Calculated properties

Cs4Cd2GaVSe8 (C2, #5) | r²SCAN | net spin moment: 0.00 Bohr magnetons per atom
Mg5SiSb2 (I-4m2, #119) | diffusion Monte Carlo on cohesion (with LDA's fixed nodes, against r²SCAN) | DMC correction to the cohesive energy: -0.09 eV/atom
Ca10Al6Si13N30(013) (P1, #1) | r²SCAN | surface energy: 1.45 J m-2
W9Si (P4/mbm, #127) | r²SCAN | average volume per atom: 15.7 Å³/atom
NiBTe3 (C2/m, #12) | r²SCAN+rVV10 | ΔEf: -0.06 eV/atom
alumina (Al2O3) (Cmc21, #36), (110) surface | r²SCAN | IP: 8.64 eV
GeIr2O7 (P-421m) | r²SCAN+rVV10 (remark: the magnetic order is undecided) | highest magnetic moment on any atom: 0.12 μB | magnetization: 0.00 T | absolute spin polarisation at the Fermi level: 16 % | min(E_non-FM) − EFM: 4 meV per magnetic atom
WBi3 (Pmma) | r²SCAN+rVV10 | net spin moment: 0.00 Bohr magnetons per atom
Sr2CoGaAsO3 (P4/nmm) | r²SCAN | density ρ: 5.94 g/cm^3 | energy of cohesion: 4.87 eV/atom | electronic density of states at the Fermi level N(EF): 0.192 per eV per atom
CeCo4Al (Cmmm) | r²SCAN (remark: the magnetic order is undecided) | highest magnetic moment on any atom: 1.76 μB | magnetization: 0.00 T | absolute spin polarisation at the Fermi level: 0.00 %; vs experiment: CeCo4Al (alloy, P6/mmm): saturation moment per atom 0.3333 μB (4 K, magnetisation to 9 T)
SnMoO5 (P21/c, #14) | r²SCAN+rVV10 | computed Eg: 2.12 eV
Sr4ON2 (C2/m, #12) | r²SCAN | density ρ: 4.27 g/cm^3 | decomposition energy ΔEd (compound minus competing phases): 68 meV/atom | energy of cohesion: 4.07 eV/atom
CrRu2Rh2 (R-3m, #166), double counting: fixed, bands: pbesol, kelvin: 600 | PBEsol+DMFT at 600 K with a fixed double counting | spectral weight on magnetic ions normalised to the total at the poorer edge of the DMFT energy gap, assigned 0 if there is no gap or a broad band sets it: 0.00 %
Li3Fe2SbO6 (Cm, #8) | r²SCAN+U | density ρ: 4.91 g/cm^3 | decomposition energy ΔEd (compound minus competing phases): 30 meV/atom
SrZnNiO3 (P4/mmm) | r²SCAN+U | ΔEf: -1.69 eV/atom
delafossite cuprous ferrite (R-3m, #166) | r²SCAN+U | computed Eg: 0.93 eV; vs experiment: band gap 1.5 eV (delafossite)